Compound & Symmetry & Functional & Result & measured \\
\hline
CsAs4F13 & I-4 & r2SCAN meta-GGA & volume per atom 17 Å³/atom & volume = 17.10 Å³/atom (200 K, diffraction) \\
LaY2Ni3In3 & Amm2 & r2SCAN meta-GGA & width of the photon-energy range with hyperbolic dispersion 0.00 eV; average interband contribution to Im(ε) in the 800–2500 nm range 30 & - \\
C23H19N3S2 & C2 & r2SCAN+rVV10 & hull distance 204 meV per atom; atomization energy per atom 5.13 eV/atom; calculated density 1.45 g/cm^3 & - \\
NH4Li2Be2F7 & Pnma & r2SCAN meta-GGA & volume per atom 9 Å³/atom & volume = 9.50 Å³/atom (293 K, diffraction) \\
Ce(SO4)2·4H2O & Fddd & r2SCAN+rVV10 & avg. Bader charge (Ce) 2.62 e; avg. Bader charge (H) 0.66 e; avg. Bader charge (S) 4.10 e; avg. Bader charge (O) -1.34 e & - \\
Sr3PtGa3 & C2/m & r2SCAN meta-GGA & C44 21.1 GPa; C55 26.8 GPa; C66 17.6 GPa; C15 1.5 GPa; C25 5.6 GPa; C35 -1.7 GPa & - \\
Cs2AsOF5 & I4mm & r2SCAN meta-GGA & C11 26.7 GPa; C12 13.8 GPa; C13 14.2 GPa; C33 26.1 GPa; C44 6.9 GPa; C66 6.0 GPa & - \\
K2Tl3OsO6 & C2/m & r2SCAN meta-GGA & TC 117 K; magnetic transition temperature from mean-field theory (MFT) 237 K; Weiss constant θ 237 K; total magnon bandwidth W_mag 229 meV & - \\
Rh6AuIn5 & Cmmm & r2SCAN meta-GGA & width of the photon-energy range with hyperbolic dispersion 0.00 eV; average interband contribution to Im(ε) in the 800–2500 nm range 27 & - \\
TiNi6Zn & P4/mmm & r2SCAN meta-GGA & ρλ figure of merit along the worst transport axis 13.6 ×10⁻¹⁶ Ω m²; transport spin polarisation -4 % & - \\
CaIrSiN & P4/nmm & r2SCAN meta-GGA & Ir 5d PDOS per atom integrated over occupied states 8.2; centroid of the occupied Ir 5d PDOS (EF = 0) -3.61 eV; Si 3p PDOS per atom integrated over occupied states 2.4; centroid of the occupied Si 3p PDOS (EF = 0) -5.05 eV; N 2p PDOS per atom integrated over occupied states 4.6; centroid of the occupied N 2p PDOS (EF = 0) -3.10 eV & - \\
Ra2CoMoO6 & Fm-3m & HSE06 hybrid DFT & theoretical VBM–CBM gap 3.0 eV & - \\
MgCuSi2P4 & I-4 & r2SCAN meta-GGA & volume per atom 19 Å³/atom & - \\
Fr3PaSe4 & Cmmm & r2SCAN+rVV10 & energy separation between the two highest valence bands 0.44 eV & - \\
ScZrPtCu & F-43m & r2SCAN meta-GGA & Sc 3d PDOS per atom integrated over occupied states 1.8; centroid of the occupied Sc 3d PDOS (EF = 0) -2.61 eV; Zr 4d PDOS per atom integrated over occupied states 3.2; centroid of the occupied Zr 4d PDOS (EF = 0) -2.57 eV; Pt 5d PDOS per atom integrated over occupied states 8.9; centroid of the occupied Pt 5d PDOS (EF = 0) -4.18 eV & - \\
Hf8Zr3 & R-3m & r2SCAN meta-GGA & width of the photon-energy range with hyperbolic dispersion 0.00 eV; average interband contribution to Im(ε) in the 800–2500 nm range 25 & - \\